Simulation summary

1. pyrochlore La2Hf2O7 (Fd-3m): HSE06, corrected for spin-orbit coupling computed direct gap Eg^dir 5.87 eV
2. cubic CoSe2 (Pa-3): PBE+D3 cell volume per atom 16.0 A^3/atom [experiment: volume 16.76 Å³/atom (diffraction)]
3. zinc-blende GaN (F-43m): PBE+D3 (remark: without LO-TO splitting) highest Γ-point phonon frequency 533 cm-1 [experiment: highest zone-centre phonon 552 cm⁻¹]
4. rock salt cobalt(II) oxide (#225): PBE cell volume per atom 9.2 A^3/atom [experiment: volume 9.68 Å³/atom (diffraction)]